First-principles data

* ordered Zr₀.₅Ti₀.₅Cl₄ (space group P2), under biaxial strain of +1.5% in the (001) plane: r2SCAN+D3(BJ) (remark: doubtful) hole mass (harmonic mean over directions) 1.945 m_e
* TiVSi2 (space group R-3m): PET-MAD-S 1.6 (machine-learned potential) shear modulus (Hill average) 60.22 GPa, Young's modulus (Hill average) 156.0 GPa, elastic constant C11 203.3 GPa, elastic constant C12 67.07 GPa, elastic constant C13 106.4 GPa, elastic constant C33 175.4 GPa
* Cs₂SnPbCl₃Br₃ (space group Pm), external pressure of 1.5 GPa: LDA mean electron mass 0.18 electron masses
* BaVSe₃ (space group P6₃/mmc), spin-unpolarized: optB88-vdW density of states within about 0.2 eV of the Fermi level 1.070 states/eV per atom
* CuZnW₂O₈ (space group P2): PBEsol mean distance from the Cu site to its 6 nearest neighbours 2.066 Å
* FeVAs₂ (space group Pmn2₁): MACE-MPA-0 (machine-learned potential) bulk modulus 117 GPa
* NiCuAl (space group I4mm), under biaxial strain of +1% in the (100) plane: PBEsol volume 11.7 Å³ per atom
* gray As (space group R-3m): LDA bulk modulus 64 GPa [experimental value: bulk modulus 63.1 GPa (298 K)]
* WTiSi₂ (space group P6̄m2): LDA calculated band gap 0.00 eV
* LiIn (space group Fd3̄m): r²SCAN energy of formation -0.37 eV per atom
* InB₂N₃ (space group C2/m): rVV10 energy of formation -0.37 eV per atom
* Ta₂W₃Re (space group Cmm2): PBEsol density of states within about 0.2 eV of the Fermi level 0.528 states/eV per atom
* ZrRh (space group Pm3̄m): r²SCAN volume 17.7 Å³ per atom [experimental value: volume 17.24 Å³/atom (diffraction)]
* BVGe₂ (space group R3m): r2SCAN+rVV10 (remark: not the ground state) density of states within about 0.2 eV of the Fermi level 0.499 states/eV per atom, mean Fermi velocity 4.102 10⁵ m/s, spin polarisation near the Fermi level 40.60 %, largest spin moment on one atom 2.789 μB
* ZnSnF₆ (space group Pm), under biaxial strain of +1% in the (100) plane: PBE+D3(BJ) longest distance from Sn to its first shell of neighbours 2.110 Å, strain normal to the (100) plane -0.554 %
* ordered Sn₁.₅Ge₁.₅N₄ (space group Pm), under biaxial strain of -3% in the (001) plane: PET-OMat-S+D3(BJ) (machine-learned potential) volume 13.8 Å³ per atom
* CaMnO₃ (space group Pnma), ferromagnetic configuration: PBEsol largest spin moment on one atom 2.634 μB [experimental value: CaMnO3 (orthorhombic perovskite, Pnma): ordered moment 2.75 μB (for Mn)]
* AlBP₂ (space group P3m1): PBEsol volume 15.8 Å³ per atom
* Cu₆InSn (space group P4/mmm), under biaxial strain of -1% in the (001) plane: PBE lattice constant a 3.831 Å, lattice constant c 7.852 Å, density 8.861 g/cm³, mean distance to the nearest neighbour 2.709 Å, shortest distance from Sn to its first shell of neighbours 2.709 Å, longest distance from Sn to its first shell of neighbours 2.739 Å
* Bi₃ScO₆ (space group P3m1): PBEsol hole mass (harmonic mean over directions) 0.681 m_e
* ordered SnS₀.₅Se₁.₅, free-standing 2D crystal: HSE06@PBE (remark: doubtful) ionization potential 6.43 eV
* ordered Sn₀.₁₂₅Ge₀.₈₇₅S₀.₂₅Se₀.₇₅ (space group Pm), under biaxial strain of -1.6% in the (001) plane: PBEsol (remark: doubtful: the gap is so narrow that the bands may be inverted) hole mass (harmonic mean over directions) 0.438 m_e
* Ba₂TiSnO₆ (space group P4/mmm): LDA+U volume 12.9 Å³ per atom
* MgZnGe2O6 (space group R3): mBJ calculated smallest direct gap 4.962 eV
* Ge₂Ga₂Te₅ (space group P3̄m1): rVV10 volume 28.5 Å³ per atom
* CuAlS2 (space group R-3m): PBEsol (remark: doubtful) hole mass (harmonic mean over directions) 0.701 m_e [experimental value: CuAlS2 (I-42d): hole mass 1.1 m_e (single crystal, heavy holes, topmost valence band V1, from exciton translation mass 1.0-1.3, exciton reflectivity analysis)]
* Cd₂Ge₂N₃Cl₃ (space group R3): HSE06 calculated smallest direct gap 2.296 eV
* 4H-SiC (space group P6₃mc), P63mc configuration 1 prior to optimization: LDA volume 10.2 Å³ per atom [experimental value: SiC (R3m): volume 10.36 Å³/atom (diffraction)]
* Sc₂Ge₂Te₅ (space group P3̄m1), external pressure of 2 GPa: PBEsol0 calculated smallest direct gap 1.540 eV
* rhombohedral Bi, under biaxial strain of +0.75% in the (0001) plane: PET-MAD-S 1.6 (machine-learned potential) lowest optical phonon at the zone centre (negative if imaginary) 81.92 cm⁻¹
* GeCN₂O (space group P2₁), applied [100]–[010] shear of +2.25%: PBEsol mean distance to the nearest neighbour 1.511 Å, shortest distance from N to its first shell of neighbours 1.442 Å, longest distance from N to its first shell of neighbours 1.474 Å
* ordered NiGa₀.₄Al₀.₆ (space group P4/mmm): PET-OMat-S (machine-learned potential) (remark: without LO-TO splitting) top optical phonon 347 cm⁻¹